First-principles data

Task: estimate the AMSET without the carriers' screening of phonons (r2SCAN's bands fitted to HSE06's, with spin-orbit coupling) result for BiScS3 in R3c, no. 161.
Answer: mobility of electrons at 300 K by AMSET 15 cm²/(V s), peak power factor with electrons at 300 K by AMSET 2.7 μW/(cm K²), Seebeck coefficient with 10¹⁹ electrons per cm³ at 300 K by AMSET -297 μV/K, peak figure of merit with electrons at 300 K for an assumed lattice 0.08, mobility of electrons at 300 K by AMSET along the second-best axis 11 cm²/(V s) and rate at which polar phonons scatter electrons in the pure crystal at 300 K 99.0 per ps

Task: estimate the AMSET (r2SCAN's bands fitted to HSE06's, without spin-orbit coupling) result for O3-NaScO2 (temperature: 300, bands: hse06, carriers: electrons, doping: 19).
Answer: mobility of electrons at 300 K by AMSET 30 cm²/(V s), mobility of electrons at 300 K by AMSET along the second-best axis 34 cm²/(V s), share of polar phonons in the pure crystal's scattering of electrons at 300 K 98 %, rate at which polar phonons scatter electrons in the pure crystal at 300 K 52.4 per ps, mobility with 10¹⁹ electrons per cm³ at 300 K by AMSET 28 cm²/(V s) and conductivity with 10¹⁹ electrons per cm³ at 300 K by AMSET 45 S/cm

Task: estimate the AMSET without the carriers' screening of phonons (r2SCAN's bands fitted to HSE06's, with spin-orbit coupling) result for ordered InSe0.75S0.25 in P6_3mc, no. 186.
Answer: mobility of electrons at 300 K by AMSET 468 cm²/(V s), peak power factor with electrons at 300 K by AMSET 3.7 μW/(cm K²), Seebeck coefficient with 10¹⁹ electrons per cm³ at 300 K by AMSET -98 μV/K, peak figure of merit with electrons at 300 K for an assumed lattice 0.10, mobility of electrons at 300 K by AMSET along the second-best axis 422 cm²/(V s) and rate at which polar phonons scatter electrons in the pure crystal at 300 K 23.4 per ps

Task: estimate the AMSET without the carriers' screening of phonons (r2SCAN's bands fitted to HSE06's, with spin-orbit coupling) result for YSc2N3 in P-3m1, no. 164.
Answer: mobility of electrons at 300 K by AMSET 695 cm²/(V s), peak power factor with electrons at 300 K by AMSET 26.9 μW/(cm K²), Seebeck coefficient with 10¹⁹ electrons per cm³ at 300 K by AMSET -194 μV/K, peak figure of merit with electrons at 300 K for an assumed lattice 0.71, mobility of electrons at 300 K by AMSET along the second-best axis 692 cm²/(V s) and rate at which polar phonons scatter electrons in the pure crystal at 300 K 9.6 per ps

Task: estimate the AMSET (r2SCAN's bands fitted to HSE06's, without spin-orbit coupling) result for KLiO in Cmce, no. 64 (temperature: 300, bands: hse06, carriers: electrons, doping: 19).
Answer: mobility of electrons at 300 K by AMSET 23 cm²/(V s), mobility of electrons at 300 K by AMSET along the second-best axis 21 cm²/(V s), share of polar phonons in the pure crystal's scattering of electrons at 300 K 95 %, rate at which polar phonons scatter electrons in the pure crystal at 300 K 158.7 per ps, mobility with 10¹⁹ electrons per cm³ at 300 K by AMSET 38 cm²/(V s) and conductivity with 10¹⁹ electrons per cm³ at 300 K by AMSET 61 S/cm

Task: estimate the AMSET in r2SCAN with spin-orbit coupling result for ilmenite-type LiAsO3 (temperature: 300, carriers: electrons, doping: 19).
Answer: mobility of electrons at 300 K by AMSET 86 cm²/(V s), Seebeck coefficient with 10¹⁹ electrons per cm³ at 300 K by AMSET -193 μV/K and peak power factor with electrons at 300 K by AMSET 3.6 μW/(cm K²)

Task: estimate the AMSET without the carriers' screening of phonons (r2SCAN's bands fitted to HSE06's, with spin-orbit coupling) result for Cd2Si2SbAs3 in C2, no. 5.
Answer: mobility of electrons at 300 K by AMSET 2012 cm²/(V s), peak power factor with electrons at 300 K by AMSET 8.0 μW/(cm K²), Seebeck coefficient with 10¹⁹ electrons per cm³ at 300 K by AMSET -74 μV/K, peak figure of merit with electrons at 300 K for an assumed lattice 0.21, mobility of electrons at 300 K by AMSET along the second-best axis 1873 cm²/(V s) and rate at which polar phonons scatter electrons in the pure crystal at 300 K 8.2 per ps

Q: What does AMSET without the carriers' screening of phonons (r2SCAN's bands fitted to HSE06's, with spin-orbit coupling) give for Ba3CeS7 in Imm2, no. 44?
A: The mobility of electrons at 300 K by AMSET is 1 cm²/(V s), the peak power factor with electrons at 300 K by AMSET is 0.7 μW/(cm K²), the Seebeck coefficient with 10¹⁹ electrons per cm³ at 300 K by AMSET is -487 μV/K, the peak figure of merit with electrons at 300 K for an assumed lattice is 0.02, the mobility of electrons at 300 K by AMSET along the second-best axis is 0.0 cm²/(V s) and the rate at which polar phonons scatter electrons in the pure crystal at 300 K is 388.5 per ps.

Task: estimate the AMSET without the carriers' screening of phonons (r2SCAN's bands fitted to HSE06's, with spin-orbit coupling) result for ordered CdSe0.5S0.5 in P3m1, no. 156.
Answer: mobility of electrons at 300 K by AMSET 295 cm²/(V s), peak power factor with electrons at 300 K by AMSET 2.4 μW/(cm K²), Seebeck coefficient with 10¹⁹ electrons per cm³ at 300 K by AMSET -95 μV/K, peak figure of merit with electrons at 300 K for an assumed lattice 0.07, mobility of electrons at 300 K by AMSET along the second-best axis 289 cm²/(V s) and rate at which polar phonons scatter electrons in the pure crystal at 300 K 36.6 per ps

Q: What does AMSET without the carriers' screening of phonons (r2SCAN's bands fitted to HSE06's, with spin-orbit coupling) give for orthorhombic ZnGeN2 in Pna21?
A: The mobility of electrons at 300 K by AMSET is 839 cm²/(V s), the peak power factor with electrons at 300 K by AMSET is 4.2 μW/(cm K²), the Seebeck coefficient with 10¹⁹ electrons per cm³ at 300 K by AMSET is -101 μV/K, the peak figure of merit with electrons at 300 K for an assumed lattice is 0.12, the mobility of electrons at 300 K by AMSET along the second-best axis is 827 cm²/(V s) and the rate at which polar phonons scatter electrons in the pure crystal at 300 K is 7.8 per ps.
In experiments on ZnGeN2 (alloy, P63mc), the electron mobility is 17 cm²/(V s) (film, 295 K, Hall mobility, Hall effect).

Task: estimate the AMSET without the carriers' screening of phonons (r2SCAN's bands fitted to HSE06's, with spin-orbit coupling) result for S4N2 in P4_2nm, no. 102.
Answer: mobility of electrons at 300 K by AMSET 13 cm²/(V s), peak power factor with electrons at 300 K by AMSET 3.0 μW/(cm K²), Seebeck coefficient with 10¹⁹ electrons per cm³ at 300 K by AMSET -379 μV/K, peak figure of merit with electrons at 300 K for an assumed lattice 0.08, mobility of electrons at 300 K by AMSET along the second-best axis 16 cm²/(V s) and rate at which polar phonons scatter electrons in the pure crystal at 300 K 63.6 per ps

Task: estimate the AMSET in r2SCAN with spin-orbit coupling result for NaInCl4 in P2/c, no. 13 (temperature: 300, carriers: electrons, doping: 19).
Answer: mobility of electrons at 300 K by AMSET 10.6 cm²/(V s), Seebeck coefficient with 10¹⁹ electrons per cm³ at 300 K by AMSET -217 μV/K and peak power factor with electrons at 300 K by AMSET 2.7 μW/(cm K²)